Simulation summary

Compound & Space group & System & Theory & Remark & Result & lab value \\
\hline
ordered Zr0.5Ti0.5Cu(110) slab & P4/mmm, tetragonal & film 6.7 angstroms in thickness & DFT (PBE) & - & N(E) within ~0.2 eV of E_F 1.345 states/eV per atom; DOS spin polarization near E_F 6.32 %; maximum spin magnetic moment on a single atom 0.523 μ_B & - \\
HfZrCN & R3m, rhombohedral & lead on the zirconium site, 6.25% Pb doping & DFT (PBEsol) & - & cell length a 3.253 Å; c 15.94 Å; ⟨d⟩ from the doped site to its 6 NNs 2.438 Å; per-atom volume change ΔV/V_0 1.042 % & - \\
wurtzite CdS & P63mc & (10-10) surface, 3.6 Å film & DFT (PBEsol) & - & ionisation energy 5.73 eV & CdS (P63mc): ionisation energy = 7.26 eV (photoemission) \\
GaInO3(0001) slab & R-3, rhombohedral & film 4.7 angstroms in thickness & DFT (PBE) & - & calculated minimum vertical band gap 1.427 eV & bulk GaInO3 (β-Ga2O3 type, C2/m): band gap = 3.3 eV (approximate) \\
ordered Sn0.5Ge0.5Se2 & P2/m, monoclinic & - & DFT-LDA & - & average volume per atom 23.1 A^3/atom & - \\
Zr3O & P6322, hexagonal & - & DFT-LDA & - & N(E) within ~0.4 eV of E_F 0.717 states/eV per atom & - \\
body-centered cubic Nb(001) slab & - & film 9.8 angstroms in thickness & DFT (PBEsol) & - & N(E) within ~0.2 eV of E_F 1.027 states/eV per atom & - \\
TaMoSe3Te & P3m1, trigonal & - & DFT-LDA & doubtful & N(E) within ~0.4 eV of E_F 0.465 states/eV per atom & - \\
β-WP2(010) slab & - & film 5.6 angstroms in thickness & DFT (PBEsol) & - & work function 5.06 eV & - \\
wurtzite MgSe(11-20) slab & - & film 8.4 angstroms in thickness & PBEsol+D3 & - & CBM depth below vacuum 3.44 eV & - \\
Mo2ZrTi2N5 & C2/m, monoclinic & - & r2SCAN meta-GGA & - & mass density 7.211 g/cc; ⟨d_NN⟩ 2.074 Å; cell length a 9.782 Å; b-axis lattice constant 4.300 Å; c 6.840 Å; lattice parameter β (conventional cell) 134.1 deg & - \\
wurtzite Si0.5Ge0.5(10-10) slab & - & H-terminated 6.8 Å slab & HSE06@PBE & - & ionisation energy 4.93 eV & - \\
B3As2Sb(100) slab & Imm2, orthorhombic & film 3.5 angstroms in thickness & DFT (PBE) & - & ionisation energy 5.09 eV & - \\
Ca2P & R-3m & (11-20) surface, 10.4 Å film & r2SCAN meta-GGA & - & N(E) within ~0.2 eV of E_F 0.330 states/eV per atom & - \\
Co3Ge2 & P-6m2 & (11-20) surface, 3.9 Å film & DFT (PBEsol) & - & ⟨d_NN⟩ 2.379 Å; extent of the slab's atomic coordinates along the surface normal 2.347 Å; separation of the closest pair of atoms 2.363 Å & - \\
Ru5Rh(100) slab & C2/m, monoclinic & film 13.1 angstroms in thickness & DFT (PBEsol) & - & ⟨d_NN⟩ 2.600 Å; extent of the slab's atomic coordinates along the surface normal 10.79 Å; separation of the closest pair of atoms 2.567 Å & - \\
AuCuBi(100) slab & P4/nmm, tetragonal & film 6.3 angstroms in thickness & DFT (PBEsol) & - & ⟨d_NN⟩ 2.679 Å; extent of the slab's atomic coordinates along the surface normal 4.408 Å; separation of the closest pair of atoms 2.591 Å & - \\
TiSnS4(110) slab & Imma, orthorhombic & film 7.5 angstroms in thickness & revTPSS & doubtful: it includes the strain energy of another functional's geometry & surface energy 0.33 J/m^2 & - \\
In2Al2P3Bi & Pm, monoclinic & neutral bismuth antisite on the indium site (next to 1 Bi and 3 P), 32-atom supercell, elemental reference states & rev-vdW-DF2 & doubtful: it includes the strain energy of another functional's geometry & E_form 1.59 eV & - \\
SiO2 & C2, monoclinic & - & DFT (PBE) & - & cell length a 7.664 Å; b-axis lattice constant 12.06 Å; c 4.963 Å; lattice parameter β (conventional cell) 113.7 deg & - \\
LiTi2O4 & I41/amd, tetragonal & neutral missing lithium atom, supercell of 28 atoms & DFT (PBEsol) & - & mean radial displacement of the defect's first coordination shell (positive outward) 0.049 Å; largest atomic shift in the host crystal 0.049 Å & - \\
Fe2CoNi(110) slab & P4/mmm, tetragonal & film 6.1 angstroms in thickness & DFT (PBEsol) & - & work function 4.97 eV & - \\
Sc2InAl3N6 & Cm, monoclinic & neutral missing nitrogen atom (next to 2 Al, 2 In and 2 Sc), 36-atom supercell, elemental reference states & LAK & doubtful: it includes the strain energy of another functional's geometry & E_form 3.44 eV & - \\
HfPtSe2Te2 & - & neutral missing platinum atom in a sheet, supercell of 36 atoms & DFT (PBEsol) & - & z_max − z_min of the atomic positions 4.191 Å; mean radial displacement of the defect's first coordination shell (positive outward) 0.080 Å; largest atomic shift in the host crystal 0.779 Å & - \\
PtCuAl3 & P3m1 & - & PET-MAD-S 1.6 (machine-learned potential) & - & E_form -0.67 eV/atom & - \\
baddeleyite-type TaNO(001) slab & - & film 10.1 angstroms in thickness & HSE06@PBE & - & calculated energy band gap 3.05 eV & bulk TaNO (P21/c): band gap = 2.37 eV (powder, optical) \\
InAlBN3 & Cm, monoclinic & - & DFT (PBEsol) & - & cell length a 12.56 Å; b-axis lattice constant 2.918 Å; c 7.832 Å & - \\
LiInTe2(11-20) slab & P3m1, trigonal & film 4.5 angstroms in thickness & DFT (PBEsol) & - & ⟨d_NN⟩ 2.681 Å; extent of the slab's atomic coordinates along the surface normal 3.181 Å; separation of the closest pair of atoms 2.647 Å & - \\
ordered Sn0.5Si0.5O2 & C2221, orthorhombic & neutral missing silicon atom, supercell of 24 atoms & DFT (PBE) & - & net spin magnetisation per cell 3.999 μ_B & - \\
NdRh2Si2 & I4/mmm & neutral Nd-on-Rh antisite, 25-atom cell, from the pure elements & r2SCAN meta-GGA & doubtful: it includes the strain energy of another functional's geometry & E_form 4.52 eV & - \\
TaB2 & - & (11-20) thin film, t ≈ 9 Å, outermost Ta atoms replaced with Mo & PW91 & - & N(E) within ~0.2 eV of E_F 0.461 states/eV per atom & - \\
zinc-blende AlSb(110) slab & - & film 4.4 angstroms in thickness & DFT (PBEsol) & - & ⟨d_NN⟩ 2.621 Å; extent of the slab's atomic coordinates along the surface normal 2.751 Å; separation of the closest pair of atoms 2.621 Å & - \\